* ordered Hg0.5Zn0.5Te (R3m), +2.4% biaxial strain in the (0001) plane: DFT-PBE lowest zone-center optical phonon frequency (negative if imaginary) 44.27 1/cm
* HfSnSi2O8 (P2), -1% biaxial strain in the (010) plane: DFT-r2SCAN conduction-band effective mass 0.50 m₀
* TaW3Mo2 (Cm): DFT-r2SCAN density of electronic states g(E) within roughly 0.2 eV on either side of the Fermi level 0.379 states/eV per atom
* LiIn3O2 (R-3m): SevenNet-l3i5 (machine-learned potential) (remark: doubtful: it relaxed to a cell whose proportions differ from the given one's by over 8%) lowest zone-center optical phonon frequency (negative if imaginary) -146.2 1/cm
* Fe7Pt8Ni (Cmmm), at 16 GPa: DFT-PBEsol net magnetization 1.41 μB/atom
* Ge2SiN4 (Pm): DFT-PBEsol conduction-band effective mass 0.33 m₀
* NbWCr2N2 (P4/nmm), +1.5% biaxial strain in the (100) plane: DFT-PBEsol mean atomic volume 10.9 A^3/atom
* Hf2ZrSi3N8 (P1), -1% biaxial strain in the (010) plane: optB88-vdW calculated lowest direct bandgap 2.696 eV
* LiAuF6 (R-3), +1.6% biaxial strain in the (0001) plane: SevenNet-0 (machine-learned potential) E_strain 0.388 meV atom⁻¹, average in-plane stress (σ_xx + σ_yy)/2 (tensile > 0) 0.227 GPa
* ZrNbN2 (P-6m2), +1.2% uniaxial strain along [11-20]: DFT-PBE density of electronic states g(E) within roughly 0.2 eV on either side of the Fermi level 0.407 states/eV per atom, avg. Fermi velocity v_F 4.102 10⁵ m/s, E_strain 2.063 meV atom⁻¹, tension-positive uniaxial stress 4.971 GPa
* Zr3Nb2WN6 (Cmmm): PET-OMat-S (machine-learned potential) formation energy -1.18 eV atom⁻¹
* MoSSe, two-dimensional (2D) nanosheet, +2% biaxial strain in its plane: GFN1-xTB (tight binding) calculated electronic band gap 0.94 eV
* ordered Si0.5Sn0.5 (P-3m1): DFT-PBE density of electronic states g(E) within roughly 0.2 eV on either side of the Fermi level 0.303 states/eV per atom
* CsGeClI2 (Pmmm): DFT-PBEsol conduction-band effective mass 0.81 m₀
* SnPtSe4, two-dimensional (2D) nanosheet, +1% biaxial strain in its plane: PET-MAD-S 1.6 (machine-learned potential) E_strain 2.231 meV atom⁻¹, mean normal membrane stress (tension positive) 0.846 N/m
* GdPd3 (Pm-3m), +0.8% biaxial strain in the (110) plane: MACE-MPA-0 (machine-learned potential) mean atomic volume 18.3 A^3/atom; vs experiment: unstrained GdPd3 (Pm-3m): volume 16.98 Å³/atom (diffraction)